DFT results

PET-OMAD-S (machine-learned potential) run on BiInCuAu2 in P3m1 finished: bulk modulus K = 89 GPa
PET-MAD-S 1.6 (machine-learned potential) run on Hf4CN3 in C2/m, started as C2/m (form 2) finished: mean atomic volume = 11.9 Å3/atom
PBE+D3(BJ) run on ZrSSe in P3m1 finished: minimum optical phonon frequency ω_min at the Γ point (imaginary modes negative) = 116.9 1/cm
r2SCAN run on germanium dioxide in Fddd finished: computed E_g = 3.69 eV [observed: GeO2 (rutile, P42/mnm): band gap 4.68 eV]
PBEsol run on TiNbHfN3 in Imm2 finished: mean atomic volume = 10.4 Å3/atom
MACE-MPA-0 (machine-learned potential) run on Fe4Ru in Fmmm finished: Hill shear modulus = 72.56 GPa, polycrystalline Young's modulus (Hill) = 195.0 GPa, ν (Hill average) = 0.344, v_L (polycrystal) = 5.945 km/s, transverse elastic wave velocity in the polycrystal = 2.900 km/s, elastic Debye temperature θ_D = 418.1 K
GFN1-xTB (tight binding) run on ordered Ge0.75Si0.25 in C2/m, +1.6% biaxial strain in the (100) plane finished: mean atomic volume = 24.2 Å3/atom
r2SCAN run on GaFeLa2O6 in P4/mmm finished: DOS within ~0.2 eV of E_F = 0.109 states/eV per atom, DOS spin polarization near E_F = -1.11 %
WC run on Ni3Si in Pm-3m finished: DOS within ~0.2 eV of E_F = 0.551 states/eV per atom, mean Fermi velocity ⟨v_F⟩ = 1.509 10⁵ m/s
r2SCAN run on Sn4Cu4AgAu3 in Amm2 (remark: doubtful: it includes the strain energy of another functional's geometry) finished: ΔH_f = -0.04 eV/atom
PBEsol run on lithium hexafluoroarsenate in R-3, on the lattice of LiPF6 (remark: without LO-TO splitting) finished: highest Γ-point phonon frequency = 674 1/cm [observed: unstrained LiAsF6 (R-3): highest zone-centre phonon 712 cm⁻¹ (powder, infrared absorption)]
r2SCAN run on Al5GaN6 in P4/mmm, on the lattice of Al5InN6 finished: average electron effective mass = 0.49 mₑ
MACE-MPA-0 (machine-learned potential) run on ordered Zn0.5Hg0.5S in P3m1 (remark: without LO-TO splitting) finished: highest Γ-point phonon frequency = 301 1/cm
r2SCAN run on nickel in I4/mmm finished: DOS within ~0.2 eV of E_F = 1.033 states/eV per atom, mean Fermi velocity ⟨v_F⟩ = 4.142 10⁵ m/s, DOS spin polarization near E_F = -72.04 %, largest local spin magnetic moment μ_spin = 0.652 Bohr magnetons [observed: Ni (fcc, Fm-3m): ordered moment 0.6 μB (for Ni, 0 K, neutron diffraction)]
GFN1-xTB (tight binding) run on body-centered tetragonal carbon finished: minimum optical phonon frequency ω_min at the Γ point (imaginary modes negative) = 758.3 1/cm
PET-OMat-S (machine-learned potential) run on FeNiS2 in Fd-3m finished: Hill shear modulus = 29.51 GPa, polycrystalline Young's modulus (Hill) = 81.36 GPa, elastic tensor component C11 = 203.1 GPa, elastic tensor component C12 = 65.92 GPa, elastic tensor component C44 = 15.41 GPa